Simulation summary

We ran PBE+U on Ba2Fe3AgO6 in Fmmm and found that its lattice constant a is 8.646 Å, its lattice constant b is 11.69 Å and its lattice constant c is 14.92 Å. We ran r2SCAN on HfNb2CN2 in P3m1 (biaxial ε∥ = +1%, (11-20) plane) and found that its lattice constant a is 3.185 Å, its lattice constant c is 7.821 Å, its density is 9.861 g/cm³, its mean distance to the nearest neighbour is 2.226 Å, its shortest distance from N to its first shell of neighbours is 2.201 Å and its longest distance from N to its first shell of neighbours is 2.284 Å. We ran PBEsol on RuRhAl in Pmmm and found that its lattice constant a is 2.702 Å, its lattice constant b is 4.106 Å, its lattice constant c is 4.420 Å, its density is 7.823 g/cm³ and its mean distance to the nearest neighbour is 2.502 Å. When Co2IrPd2Si5 in P4mm is calculated with PBEsol, the lattice constant a is 2.845 Å, the lattice constant c is 15.21 Å, the density is 8.951 g/cm³, the mean distance to the nearest neighbour is 2.469 Å, the shortest distance from Pd to its first shell of neighbours is 2.599 Å and the longest distance from Pd to its first shell of neighbours is 3.096 Å. We ran PBE+U on Sr2LaMn3O9 in C2/m and found that its lattice constant a is 9.537 Å, its lattice constant b is 5.501 Å, its lattice constant c is 13.54 Å and its β of the conventional cell is 90.70 °. When LiCoMn3O8 in R-3m is calculated with PBE+U, the lattice constant a is 5.745 Å and the lattice constant c is 15.30 Å. When ordered Sn0.125Ge0.125Si0.75 in Amm2 (uniaxial strain ∥ [010]: -0.8%) is calculated with r2SCAN, the lattice constant a is 3.961 Å, the lattice constant b is 7.868 Å, the lattice constant c is 11.26 Å, the density is 3.404 g/cm³, the mean distance to the nearest neighbour is 2.389 Å and the shortest distance from Sn to its first shell of neighbours is 2.515 Å. When Ba2ZrSnO6 in P4/mmm (biaxial ε∥ = +2.4%, (001) plane) is calculated with PBE, the lattice constant a is 4.314 Å, the lattice constant c is 8.249 Å, the density is 6.279 g/cm³, the mean distance to the nearest neighbour is 2.277 Å, the shortest distance from Sn to its first shell of neighbours is 2.045 Å and the longest distance from Sn to its first shell of neighbours is 2.157 Å. We ran r2SCAN on InZnBiS4 in I-4 (at 0.5 gigapascals) and found that its lattice constant a is 5.491 Å, its lattice constant c is 12.09 Å, its density is 4.716 g/cm³, its mean distance to the nearest neighbour is 2.420 Å and its mean distance from the In site to its 4 nearest neighbours is 2.481 Å. We ran PBE on FeCo2CSn in P4/mmm and found that its lattice constant a is 3.843 Å, its lattice constant c is 3.890 Å, its density is 8.798 g/cm³, its mean distance to the nearest neighbour is 2.086 Å, its shortest distance from Co to its first shell of neighbours is 1.922 Å and its longest distance from Co to its first shell of neighbours is 1.922 Å. We ran PBEsol on TiTaRuCo5 in Pmm2 and found that its lattice constant a is 3.604 Å, its lattice constant b is 3.614 Å, its lattice constant c is 7.213 Å, its density is 11.04 g/cm³ and its mean distance to the nearest neighbour is 2.516 Å. We ran PBE on FeSi-type ruthenium monosilicide in P2_13 and found that its lattice constant a is 4.735 Å, its density is 8.080 g/cm³, its mean distance to the nearest neighbour is 2.392 Å and its shortest distance from Ru to another atom is 2.392 Å. Experiment gives RuSi (P213) a = 4.703 Å (FeSi type) and a density of 8.3 g/cm³ (cubic, T^4). When M′-type neodymium orthotantalate (biaxial ε∥ = -1%, (010) plane) is calculated with PBEsol, the lattice constant a is 5.156 Å, the lattice constant b is 5.634 Å, the lattice constant c is 5.330 Å, the density is 8.413 g/cm³, the mean distance to the nearest neighbour is 1.990 Å and the shortest distance from Ta to its first shell of neighbours is 1.882 Å. Experimentally, NdTaO4 (P2/c) has a = 5.24 Å (on the paper's own axes). We ran PBE+U on Gd3Fe4Ge4 in Immm and found that its lattice constant a is 4.261 Å, its lattice constant b is 6.713 Å and its lattice constant c is 13.75 Å. When Cu2SbBr in P3m1 is calculated with PBE+D3(BJ), the lattice constant a is 4.007 Å, the lattice constant c is 20.13 Å, the density is 5.851 g/cm³, the mean distance to the nearest neighbour is 2.458 Å, the shortest distance from Cu to its first shell of neighbours is 2.380 Å and the longest distance from Cu to its first shell of neighbours is 2.976 Å. When ordered Sn0.6Ge0.3Si0.1 in R3m (biaxial ε∥ = +0.8%, (0001) plane) is calculated with PBE, the lattice constant a is 4.469 Å, the lattice constant c is 54.51 Å, the density is 5.064 g/cm³, the mean distance to the nearest neighbour is 2.691 Å, the shortest distance from Sn to its first shell of neighbours is 2.624 Å and the longest distance from Sn to its first shell of neighbours is 2.874 Å. When Ga4N3As in P3m1 (uniaxial strain ∥ [1-100]: +1.5%) is calculated with LDA, the lattice constant a is 3.341 Å, the lattice constant c is 11.24 Å, the density is 6.101 g/cm³, the mean distance to the nearest neighbour is 1.993 Å, the shortest distance from As to its first shell of neighbours is 2.296 Å and the longest distance from As to its first shell of neighbours is 2.459 Å. We ran PBE on LaNiB2 in P4_1 and found that its lattice constant a is 4.041 Å and its lattice constant c is 14.98 Å. When 1T-niobium(IV) selenide in P-3m1 (biaxial ε∥ = -1%, (0001) plane) is calculated with PBE+D3(BJ), the lattice constant a is 3.392 Å, the lattice constant c is 6.140 Å, the density is 6.807 g/cm³, the mean distance to the nearest neighbour is 2.591 Å, the shortest distance from Nb to its first shell of neighbours is 2.591 Å and the longest distance from Nb to its first shell of neighbours is 2.591 Å. As measured, unstrained NbSe2 (CdI2 type, P-3m1) has a = 3.53, c = 6.29 Å (listed with 1050 C). As measured, unstrained NbSe2 (hexagonal, P63/mmc) has a density of 6.3 g/cm³ (298 K). We ran PBEsol on rock-salt BaSe in Fm-3m and found that its lattice constant a is 6.550 Å, its density is 5.113 g/cm³, its mean distance to the nearest neighbour is 3.275 Å, its shortest distance from Se to its first shell of neighbours is 3.275 Å and its longest distance from Se to its first shell of neighbours is 3.275 Å. Measurements on it find a = 6.59 Å (rock salt) and a density of 5.02 g/cm³ (cubic, 298 K). When B8N6PAs in Pmm2 (at 4.5 gigapascals) is calculated with PBE+D3(BJ), the lattice constant a is 2.679 Å, the lattice constant b is 12.07 Å, the lattice constant c is 4.760 Å, the density is 2.982 g/cm³, the mean distance to the nearest neighbour is 1.516 Å and the shortest distance from N to its first shell of neighbours is 1.352 Å. We ran PBE+U on Ca2WVO6 in P2_1/c and found that its lattice constant a is 5.488 Å, its lattice constant b is 5.688 Å, its lattice constant c is 9.560 Å and its β of the conventional cell is 124.7 °. When ordered Sn0.375Ge0.625 in Pm is calculated with PBEsol, the lattice constant a is 7.341 Å, the lattice constant b is 4.248 Å, the lattice constant c is 13.90 Å, the density is 5.511 g/cm³, the mean distance to the nearest neighbour is 2.565 Å and the β of the conventional cell is 90.04 °. We ran r2SCAN on Cs2AgTaS4 in Fddd and found that its lattice constant a is 5.992 Å, its lattice constant b is 14.29 Å, its lattice constant c is 24.88 Å, its density is 4.256 g/cm³ and its mean distance to the nearest neighbour is 2.648 Å. Experiment gives it a = 5.976, b = 14.098, c = 24.61 Å (diffraction, on the paper's own axes).